Simulation summary

Compound & Symmetry & Case & Functional & Remark & Result & measured \\
\hline
In$_2$Sr & P6$_3$/mmc & -2% [1-100] uniaxial strain & PET-OMAD-S (machine-learned potential) & - & volume per atom 28.4 A^3/atom & - \\
NiRu & R-3m & biaxially strained by +1% in the (0001) plane & LAK & - & N(E) within ~0.2 eV of E$_F$ 1.187 states/eV per atom; mean Fermi velocity ⟨v$_F$⟩ 4.116 10⁵ m/s; E$_{strain}$ 4.187 meV/atom; average in-plane stress (σ$_{xx}$ + σ$_{yy}$)/2 (tensile > 0) 5.002 GPa & - \\
rock-salt AgF & Fm-3m & +0.5% biaxial strain in the (110) plane & DFT-LDA & - & volume per atom 13.9 A^3/atom & unstrained AgF (Fm-3m): volume = 14.89 Å³/atom (diffraction) \\
B2 RuTi & Pm-3m & uniaxial [110] strain of +2.4%, laterally clamped & PET-OMat-S (machine-learned potential) & - & E$_{strain}$ 8.626 meV/atom; axial stress under uniaxial loading (tensile positive) 7.681 GPa & - \\
CoCuSn2 & Pnnm & - & WC & - & lowest ω$_{opt}$(Γ) (< 0 if imaginary) 68.37 cm-1 & - \\
β-trisilicon tetranitride & - & uniaxial [0001] strain of +1%, laterally clamped & GGA-PBE & - & average distance from each atom to its closest neighbor 1.747 Å; shortest bond length from Si to its first coordination sphere 1.744 Å; distance from Si to its farthest first-shell neighbor 1.757 Å & - \\
ordered Si$_{0.5}$Sn$_{0.5}$ & I-4m2 & external pressure of 3 GPa & r²SCAN & - & volume per atom 20.7 A^3/atom & - \\
O$_6$Pb$_2$SnTi & P4mm & - & SevenNet-l3i5 (machine-learned potential) & doubtful: the cell is unstable against strain in DFT & elastic stiffness c44 42.37 GPa; Poisson's ratio ν$_H$ in the Hill approximation 0.291; longitudinal sound velocity v$_l$ (polycrystalline) 4.440 km/s; transverse sound velocity v$_t$ of the polycrystalline aggregate 2.410 km/s; θ$_D$^el 333.8 K & - \\
ordered W$_{0.5}$Mo$_{0.5}$S$_2$ & P-6m2 & biaxially strained by +1.5% in the (0001) plane & PBE+D3(BJ) & - & CBM effective mass 0.65 m_e & - \\
ordered Sn$_{0.5}$Si$_{0.5}$O$_2$ & F-43m & - & SCAN & doubtful & harmonic mean of the directional hole effective masses 2.566 m_e & - \\
ordered Cd$_{0.5}$Zn$_{0.5}$Te & R3m & biaxially strained by +2% in the (0001) plane & GGA-PBEsol & - & calculated lowest direct bandgap 0.537 eV & - \\
orthorhombic palladium monosilicide & - & biaxially strained by -0.75% in the (001) plane & GGA-PBE & - & N(E) within ~0.2 eV of E$_F$ 0.288 states/eV per atom; E$_{strain}$ 1.076 meV/atom; average in-plane stress (σ$_{xx}$ + σ$_{yy}$)/2 (tensile > 0) -1.525 GPa & - \\
Mg$_3$S$_2$Se & Immm & - & GGA-PBEsol & - & crystal density 3.267 g/cm^3; average distance from each atom to its closest neighbor 2.593 Å; lattice parameter along the a axis 3.722 Å; b-axis lattice constant 5.276 Å; unit-cell edge length c 11.18 Å; average distance from the Mg site to its 6 nearest neighbors 2.636 Å & - \\
C$_3$Ge$_2$Sn & Imm2 & - & GGA-PBEsol & - & bulk elastic modulus 166 GPa & - \\
CdZnO2 & Cm & -4.5% biaxial strain in the (001) plane & r²SCAN & - & average in-plane stress (σ$_{xx}$ + σ$_{yy}$)/2 (tensile > 0) -5.969 GPa & - \\
Au$_6$CoSi & P4/mmm & - & GGA-PBE & - & calculated VBM–CBM gap 0.00 eV & - \\
Te (tellurium) & P3$_1$21 & - & r²SCAN & - & lattice parameter along the a axis 4.602 Å; unit-cell edge length c 5.911 Å; crystal density 5.863 g/cm^3; average distance from each atom to its closest neighbor 2.834 Å & a = 4.45, c = 5.92 Å (hexagonal), density = 6.25 g/cm³ (metallic, 293 K) \\
Ag$_3$Co$_2$CuSn$_2$ & Amm2 & - & PET-OMat-S (machine-learned potential) & - & G$_{VRH}$ 20.56 GPa; modulus of elasticity (Hill average) 57.28 GPa; Poisson's ratio ν$_H$ in the Hill approximation 0.393; longitudinal sound velocity v$_l$ (polycrystalline) 3.536 km/s; transverse sound velocity v$_t$ of the polycrystalline aggregate 1.484 km/s; θ$_D$^el 196.3 K & - \\
ordered AlP$_{0.5}$As$_{0.5}$ & R3m & - & PW91 & - & lowest ω$_{opt}$(Γ) (< 0 if imaginary) 90.86 cm-1 & - \\
AuBr$_2$ClCs & Cm & - & GGA-PBEsol & doubtful: the gap is so narrow that the bands may be inverted & harmonic mean of the directional hole effective masses 0.105 m_e & - \\
MgO$_3$Zn$_2$ & P3m1 & P3m1 ordering, 17% unlike pairs & GGA-PBEsol & - & calculated VBM–CBM gap 1.14 eV & MgO3Zn2 (alloy, P63mc): band gap = 3.99 eV (film, optical transmission) \\
GdCo3B2 & P6/mmm & +1.5% uniaxial strain along [0001] & r²SCAN & - & N(E) within ~0.2 eV of E$_F$ 0.464 states/eV per atom; spin polarization near the Fermi level -21.53 %; maximum local spin moment 6.788 μ_B & - \\
C$_3$NTi$_4$ & Pm-3m & -1.5% [001] uniaxial strain & GFN1-xTB (tight binding) & - & lowest ω$_{opt}$(Γ) (< 0 if imaginary) 222.0 cm-1 & - \\
Ruddlesden–Popper Li$_2$O$_7$SrTa$_2$ & I4/mmm & -1.5% [001] uniaxial strain & r²SCAN & - & CBM effective mass 0.45 m_e & - \\